Formula & Symmetry & Theory & Remark & Result & experiment \\
\hline
MnHfF$_6$ & Fm$\bar{3}$m & r²SCAN & without LO-TO splitting & highest optical phonon frequency at Γ 655 1/cm & - \\
alpha-cristobalite aluminium orthophosphate & - & DD-r2SCANH & - & calculated E$_g$ 10.5 eV & AlPO4 (phase not stated): optical gap 8.1 eV \\
Sc$_6$TaVO$_2$ & Fm$\bar{3}$m & r²SCAN & - & atomic volume 17 A^3/atom & - \\
dicobalt boride (Co$_2$B) & I4/mcm & CHGNet 0.3.0 (machine-learned potential) & - & atomic volume 9 A^3/atom & volume 8.85 Å³/atom (diffraction) \\